orthorhombic Ta₃NbSe₁₆I₂ (space group F222) by rSCAN (remark: doubtful: it includes the strain energy of another functional's geometry) -> E_f -0.6 eV atom⁻¹
InGa4P5 (space group Imm2) by SevenNet-l3i5 (machine-learned potential) -> E_f -0.4 eV atom⁻¹
YTaO4 (space group P-4m2) by DFT-PBE (remark: doubtful: it includes the strain energy of another functional's geometry) -> E_f -3.1 eV atom⁻¹; vs measured: YTaO4 (M' monoclinic, P2/c): formation enthalpy = -2067 kJ/mol (powder, 298 K, oxide melt solution calorimetry with literature oxide enthalpies)
WAl2 (space group P63/mmc) by DFT-PBE (remark: doubtful: it includes the strain energy of another functional's geometry) -> E_f 0.4 eV atom⁻¹
tetragonal NaKHgTe₂ (space group P-4m2) by PET-MAD-S 1.6 (machine-learned potential) -> E_f -0.6 eV atom⁻¹
trigonal CoAuSn₂ (space group P-3m1) by MACE-MPA-0 (machine-learned potential) -> E_f -0.1 eV atom⁻¹
orthorhombic ZnSnO₃ (space group Pca2₁) by DFT-PBEsol -> E_f -1.6 eV atom⁻¹
NiW (space group Pmm2) by DFT-PBE (remark: doubtful: it includes the strain energy of another functional's geometry) -> E_f 0.1 eV atom⁻¹
tetragonal Zr₈CoPd₂Cd (space group P4/mmm) by DFT-PBE -> E_f -0.3 eV atom⁻¹
monoclinic InSc₅GaN₇ (space group Cm) by DFT-PBEsol -> E_f -1.5 eV atom⁻¹
Heusler MnNi2Ge (space group Fm-3m) by PET-OMat-S (machine-learned potential) -> E_f -0.2 eV atom⁻¹
trigonal ordered HgSe₀.₅Te₀.₅ (space group P3m1) by DFT-PBEsol -> E_f -0.2 eV atom⁻¹
L21 Co₂FeAl by SevenNet-0 (machine-learned potential) -> E_f -0.4 eV atom⁻¹; vs measured: Co2FeAl (alloy, Pm-3m): formation enthalpy = -90 kJ/mol (298 K, high-temperature direct synthesis calorimetry)
Bi2Sr2CaCu2O8 (space group I4/mmm) by DFT (LDA) -> E_f -2.1 eV atom⁻¹
rhombohedral Cu₂NiAg (space group R3m) by DFT-r2SCAN (remark: doubtful: it includes the strain energy of another functional's geometry) -> E_f 0.2 eV atom⁻¹
cubic MoCo₂ (space group Fd-3m) by r2SCAN+rVV10 (remark: doubtful: it includes the strain energy of another functional's geometry) -> E_f 0.1 eV atom⁻¹
orthorhombic GaIn₂N₃ (space group Cmcm) by PET-MAD-S 1.6 (machine-learned potential) -> E_f -0.1 eV atom⁻¹
Ga6BSi2 (space group P-62m) by revPBE (remark: doubtful: it includes the strain energy of another functional's geometry) -> E_f 0.3 eV atom⁻¹
monoclinic Sr₃CaMn₂O₆ (space group Cm) by PBE+U -> E_f -2.6 eV atom⁻¹
cubic EuRhGe (space group P2₁3) by PBE+U -> E_f -0.6 eV atom⁻¹
pre-perovskite PbTiO₃ (space group I4/m) by SevenNet-0 (machine-learned potential) -> E_f -2.4 eV atom⁻¹; vs measured: PbTiO3 (macedonite, P4mm): formation enthalpy = -1198.7 kJ/mol (298.15 K)
orthorhombic Ta₂TiIrO₈ (space group Imm2) by revTPSS (remark: doubtful: it includes the strain energy of another functional's geometry) -> E_f -2.3 eV atom⁻¹
Li3Ru3PdO8 (space group R-3m) by DFT-PBEsol -> E_f -1.1 eV atom⁻¹
trigonal Hf₂TiTe₆ (space group P-3m1) by PET-OMAD-S (machine-learned potential) (remark: doubtful: it includes the strain energy of another functional's geometry) -> E_f -0.8 eV atom⁻¹
trigonal ordered NbS₁.₅Se₀.₅ (space group P3m1) by DFT-r2SCAN (remark: doubtful: it includes the strain energy of another functional's geometry) -> E_f -1.2 eV atom⁻¹
ZrSiGe2 (space group P-4m2) by DFT-PBEsol -> E_f 0.3 eV atom⁻¹
trigonal WGeC₂ (space group P3m1) by SCAN (remark: doubtful: it includes the strain energy of another functional's geometry) -> E_f 0.6 eV atom⁻¹
hexagonal La₅Pb₃Cl (space group P6₃/mcm) by DFT (LDA) (remark: doubtful: it includes the strain energy of another functional's geometry) -> E_f -1.1 eV atom⁻¹
SiC (space group P3m1) by PBE+D3(BJ) (remark: doubtful: it includes the strain energy of another functional's geometry) -> E_f -0.3 eV atom⁻¹; vs measured: SiC (phase not stated): formation enthalpy = -65.3 kJ/mol (298 K)
Sc4InN5 (space group R-3m) by DFT-r2SCAN -> E_f -1.7 eV atom⁻¹
tetragonal SrCaZr₂O₆ (space group I-42m) by MACE-MPA-0 (machine-learned potential) -> E_f -3.4 eV atom⁻¹
TaW2Co2 (space group I4/mmm) by DFT (LDA) -> E_f 0.0 eV atom⁻¹